Task: estimate the PBEsol result for W2Al (space group I4/mcm).
Answer: density of states within about 0.4 eV of the Fermi level 0.673 states/eV per atom

Task: estimate the PBEsol+DMFT result for tantalum vanadium nitride (TaV2N3) (space group P4/mmm, no. 123) (in the TaNb2N3 lattice).
Answer: calculated band gap 0.0 eV

Task: estimate the MS2 result for potassium sodium magnesium telluride (KNaMgTe2) (space group I-4m2, no. 119).
Answer: mean electron effective mass 0.24 m_e

Q: What does r2SCAN give for In5N3As2 (space group C2, no. 5)?
A: The volume is 20 Å³/atom.

Q: What does rVV10 give for hafnium zirconium sulfide (HfZr2S6) (space group R-3, no. 148)?
A: The calculated band gap is 0.9 eV.

Q: What does HSE06 give for lanthanum yttrium copper oxide (LaYCu2O4) (space group P-6m2, no. 187) ((2,2) superlattice)?
A: The volume is 17 Å³/atom.

Task: estimate the PBEsol result for Sc5FePo6 (space group P-31m, no. 162) (remark: not the ground state; without LO-TO splitting).
Answer: highest zone-center phonon frequency 219 cm-1

Q: What does HSE06 give for Zn2ScNO2 (space group Cmc21, no. 36)?
A: The lowest optical phonon at the zone centre (negative if imaginary) is 124.2 cm⁻¹.

Q: What does HSE06 give for CaZnAsH (space group R-3m, no. 166) (in the CaZnPH lattice)?
A: The calculated band gap is 1.2 eV.

Task: estimate the r2SCAN result for wurtzite InN (space group P63mc).
Answer: volume 16 Å³/atom
Experimentally, it has a volume of 15.39 Å³/atom (diffraction).

Q: What does HSE06 give for lutetium sulfide (Lu2S) (space group P63mc, no. 186)?
A: The lowest optical phonon at the zone centre (negative if imaginary) is 38.12 cm⁻¹.

Task: estimate the r2SCAN result for magnesium zinc phosphide (MgZn2P2) (space group P-3m1, no. 164).
Answer: lowest optical phonon at the zone centre (negative if imaginary) 98.81 cm⁻¹

Task: estimate the HSE06 result for Y2ScGaN4 (space group Pmmm) (on the lattice of Y2ScInN4).
Answer: mean distance to the nearest neighbour 2.358 Å and mean distance from the Ga site to its 6 nearest neighbours 2.365 Å

Task: estimate the PET-OMAD-S (machine-learned potential) result for Al3GaP2As2 (space group Amm2, no. 38) (uniaxial [100] strain of -0.8%).
Answer: volume 21 Å³/atom

Task: estimate the HSE06 result for GaB3As2PSb (space group Cm).
Answer: calculated smallest direct gap 0.469 eV and hole mass (harmonic mean over directions) 0.209 m_e

Task: estimate the r2SCAN+rVV10 result for In2Ga2Sb3As (space group P3m1, no. 156) (-1.5% biaxial strain parallel to (0001)).
Answer: density of states within about 0.2 eV of the Fermi level 0.061 states/eV per atom

Q: What does r2SCAN give for titanium vanadium molybdenum nitride (TiVMo2N2) (space group Imm2, no. 44)?
A: The volume is 11 Å³/atom.

Q: What does HSE06 give for AgMgSbO4 (space group I-4, no. 82)?
A: The volume is 17 Å³/atom.

Task: estimate the WC result for TiNbNi2Zn2 intermetallic (space group P-3m1, no. 164).
Answer: density of states within about 0.2 eV of the Fermi level 0.445 states/eV per atom

Q: What does HSE06 give for NbW2Mo3 intermetallic (space group Amm2, no. 38)?
A: The density of states within about 0.2 eV of the Fermi level is 0.380 states/eV per atom.

Task: estimate the PBEsol result for HgSnSeTe (space group P3m1, no. 156).
Answer: density 6.683 g/cm³, mean distance to the nearest neighbour 2.860 Å, lattice constant a 4.974 Å, lattice constant c 18.30 Å and mean distance from the Sn site to its 4 nearest neighbours 2.891 Å

Q: What does WC give for NaLi2AuI4 (space group I-42m)?
A: The elastic Debye temperature is 70.75 K.

Task: estimate the HSE06 result for Al4SnSiSe2 (space group I-4, no. 82) (remark: doubtful: it includes the strain energy of another functional's geometry).
Answer: energy of mixing from Al2SiSe and Al2SnSe in the I-42d structure 12.09 meV/atom

Task: estimate the r2SCAN result for Cs4BaSr3Bi4 intermetallic (space group I-42m, no. 121) (-1.6% biaxial strain parallel to (001)).
Answer: energy relative to the unstrained cell 1.864 meV/atom and mean in-plane stress, positive in tension -0.368 GPa